Within r²SCAN shifted to the HSE06 gap + spin-orbit coupling, Sr₄BiTe₂Br in I4/mmm is found to have a static refractive index n(0) of 2.51, a high-frequency dielectric constant of 6.30, an index of refraction at 589 nm of 2.82, a long-wavelength Δn of 0.069, a Δn at 589 nm of 0.074 and a photon energy at which the direct absorption coefficient reaches 1 μm⁻¹ of 1.35 eV.
V₂CoRh in P4/mmm was studied in r2SCAN, where its number of electrons in occupied 3d states per V atom equals 3.9, its occupied V 3d band centre relative to E_F equals -1.95 eV, its number of electrons in occupied 3d states per Co atom equals 7.8, its occupied Co 3d band centre relative to E_F equals -2.11 eV, its number of electrons in occupied 4d states per Rh atom equals 8.3 and its occupied Rh 4d band centre relative to E_F equals -3.52 eV.
SrBePaN₃ in P2₁/m was studied in r2SCAN, where its effective mass of electrons equals 2.40 m_e.
Mg₃As₂ in R3̄c was studied in r2SCAN, where its cell volume per atom equals 22.5 Å^3/atom. In experiments on Mg3As2 (Pn-3m), the volume is 22.70 Å³/atom (diffraction).
La₄Bi₃As in Cmmm was studied in r²SCAN+rVV10, where its R at λ = 450 nm equals 40 %, its R at λ = 550 nm equals 36 %, its R at λ = 633 nm equals 34 % and its R at λ = 650 nm equals 35 %.
TiMoP₂ in Imm2 was studied in r2SCAN, where its R at λ = 450 nm equals 48 %, its R at λ = 550 nm equals 54 %, its R at λ = 633 nm equals 54 % and its R at λ = 650 nm equals 54 %.
Within r2SCAN, Ru₉Zn₇Sb₈ in Fm3̄m is found to have a C11 of 254 GPa, a C12 of 96.2 GPa and a C44 of 75.2 GPa.
Within r2SCAN, Ga2(HPO3)3·4H2O in P21 is found to have a C11 of 50.5 GPa, a C12 of 17.5 GPa, a C13 of 21.3 GPa, a C22 of 92.7 GPa, a C23 of 25.8 GPa and a C33 of 27.4 GPa.
Within r²SCAN+U, pyrochlore Lu₂Mn₂O₇ is found to have a total magnetic moment per atom of 0.55 μB/atom. Measurements on Lu2Mn2O7 (Fd-3m) find a saturation moment per atom of 0.4727 μB (powder, 5 K, magnetization versus field).
YbBeF₄ in P2₁/c was studied in r2SCAN, where its calculated bandgap equals 0.50 eV.
LiNdP₄N₈ in Pnma was studied in r2SCAN, where its C11 equals 268 GPa, its C12 equals 87.2 GPa, its C13 equals 107 GPa, its C22 equals 344 GPa, its C23 equals 73.0 GPa and its C33 equals 328 GPa.
YRu2Al10 in Cmcm was studied in r2SCAN, where its interband ε_2 at 3 eV equals 21 and its interband ε_2 at 5 eV equals 12.
La₆Sb₃Te₂Se in C2/m was studied in r²SCAN+rVV10, where its average Bader volume per La atom equals 24.5 Å3, its average Bader volume per Sb atom equals 43.7 Å3, its average Bader volume per Te atom equals 42.9 Å3 and its average Bader volume per Se atom equals 36.5 Å3.
Li₃RaSb₂ in C2/m was studied in r²SCAN + spin-orbit coupling, where its valence-band spin splitting equals 0.00 meV, its valence-band spin-splitting coefficient α equals 0.00 eV Å, its spin splitting of the conduction band equals 0.00 meV and its conduction band spin splitting parameter α_c equals 0.00 eV Å.
Lu₅Co₄Si₁₄ in P2₁/c was studied in r2SCAN, where its density of states at the Fermi level equals 0.27 per eV per atom.
Within r2SCAN, HfPd₅Sn in P4/mmm is found to have a R at λ = 450 nm of 60 %, a R at λ = 550 nm of 62 %, a R at λ = 633 nm of 63 % and a R at λ = 650 nm of 63 %.
Within r2SCAN, La₃Pt₂Ge₄ in C2/m is found to have an ε′(633 nm) of 0.96 and an optical dielectric constant (imaginary part, 633 nm) of 17.
Within r²SCAN+U, Cu₃As₄O₆F₆ in I23 is found to have a magnitude of e²qQ/h at the As site of 213 MHz, a highest-frequency As NQR line of 106 MHz, a main component V_zz of the EFG tensor at O of 11.9 ×10²¹ V/m², an asymmetry parameter of the electric field gradient at O of 0.83, a magnitude of e²qQ/h at the O site of 7.38 MHz and a highest-frequency O NQR line of 2.01 MHz.
Within r2SCAN, Ti6PtGa5 in Immm is found to have a bulk elastic modulus of 134 GPa.
Within r²SCAN shifted to the HSE06 gap, Am(CN₂)Cl in P2₁/m is found to have a static refractive index n(0) of 2.35, a high-frequency dielectric constant of 5.53, an index of refraction at 589 nm of 2.85, a long-wavelength Δn of 0.535, a Δn at 589 nm of 0.741 and a photon energy at which the direct absorption coefficient reaches 1 μm⁻¹ of 2.23 eV.
Within r2SCAN, ZnGa5 in P4/mmm is found to have an interband ε_2 at 3 eV of 4.3 and an interband ε_2 at 5 eV of 0.90.
Within r2SCAN, BaScPuO₆ in P3̄1c is found to have an electron mass m* in the basal (ab) plane of 23 m_e and an electron effective mass along the c axis of 27 m_e.
BaYNi₂P₂ in P3̄m1 was studied in r2SCAN, where its interband ε_2 at 3 eV equals 5.2 and its interband ε_2 at 5 eV equals 6.6.
Within r2SCAN, SmCo₄B in P6/mmm is found to have a mean Bader charge on samarium atoms of 1.47 e, a mean Bader charge on cobalt atoms of -0.24 e and a mean Bader charge on boron atoms of -0.52 e.